{"formula": "ordered Mg₀.₂₅Cd₀.₅Zn₀.₂₅O", "sg": "Imma, no. 74", "xc": "r2SCAN meta-GGA", "volume [Å³ per atom]": 11.3}
{"formula": "Cu₂NiTeO₆", "sg": "Ibca, no. 73", "xc": "r²SCAN+U", "volume [Å³ per atom]": 10.9}
{"formula": "chalcopyrite MgSnAs₂", "sg": "I4̄2d, no. 122", "xc": "HSE06 hybrid DFT", "volume [Å³ per atom]": 27.7}
{"formula": "Ba2HfO4", "sg": "I4/mmm", "xc": "B3LYP", "volume [Å³ per atom]": 17.2}
{"formula": "Co₃Ga", "sg": "P6₃/mmc, no. 194", "xc": "r2SCAN meta-GGA", "volume [Å³ per atom]": 11.4}
{"formula": "Na₂TiTeO₆", "sg": "R3, no. 146", "xc": "r²SCANh", "volume [Å³ per atom]": 12.2}
{"formula": "Na4CoO3", "sg": "Cc", "xc": "r²SCAN+U", "volume [Å³ per atom]": 14.5, "experimental value": "volume 14.67 Å³/atom (diffraction)"}
{"formula": "CaSc₂Te₄", "sg": "P2/m, no. 10", "xc": "r2SCAN meta-GGA", "volume [Å³ per atom]": 31.8}
{"formula": "Ba₃BiO", "sg": "Pm3̄m, no. 221", "xc": "r²SCAN+rVV10", "volume [Å³ per atom]": 31.7}
{"formula": "Ti₅Mo₃", "sg": "Pmm2, no. 25", "xc": "r2SCAN meta-GGA", "volume [Å³ per atom]": 16.4}
{"formula": "CaO₂", "sg": "Pa3̄, no. 205", "xc": "r2SCAN meta-GGA", "volume [Å³ per atom]": 13.2}
{"formula": "ordered CdSe₀.₂S₀.₈", "sg": "R3m, no. 160", "xc": "r2SCAN meta-GGA", "volume [Å³ per atom]": 26.1}
{"formula": "LiSn₄Se₈", "sg": "F4̄3m, no. 216", "xc": "r2SCAN meta-GGA", "volume [Å³ per atom]": 26.3}
{"formula": "Sr₂Pt₃", "sg": "Cmce, no. 64", "xc": "r2SCAN meta-GGA", "volume [Å³ per atom]": 23.2}
{"formula": "CuPt-ordered Ga2AsP", "sg": "R3m", "xc": "HSE06 hybrid DFT", "volume [Å³ per atom]": 21.6}
{"formula": "Fe₆Al₂C", "sg": "P4/mmm, no. 123", "xc": "r2SCAN meta-GGA", "volume [Å³ per atom]": 11.5}
{"formula": "Sb₄AsTe₇", "sg": "P3̄m1, no. 164", "xc": "optB86b-vdW", "volume [Å³ per atom]": 31.4}
{"formula": "WRu₂", "sg": "Cmcm, no. 63", "xc": "r²SCAN+rVV10", "volume [Å³ per atom]": 14.2}
{"formula": "ordered BeGeAs₀.₅P₁.₅", "sg": "C2, no. 5", "xc": "r²SCANh", "volume [Å³ per atom]": 17.9}
{"formula": "SbO(AsO4)", "sg": "P212121", "xc": "HSE06 hybrid DFT", "volume [Å³ per atom]": 14.4, "experimental value": "volume 14.04 Å³/atom (diffraction)"}
{"formula": "Fe₆BP", "sg": "P2₁/m, no. 11", "xc": "r2SCAN meta-GGA", "volume [Å³ per atom]": 10.8}
{"formula": "HfZn₂Ga", "sg": "P4/mmm, no. 123", "xc": "r²SCAN+rVV10", "volume [Å³ per atom]": 15.8}
{"formula": "BaAu₂GeSe₄", "sg": "I222, no. 23", "xc": "HSE06 hybrid DFT", "volume [Å³ per atom]": 28.8}
{"formula": "Ca₃ZnO", "sg": "I4/mcm, no. 140", "xc": "r2SCAN meta-GGA", "volume [Å³ per atom]": 22.1}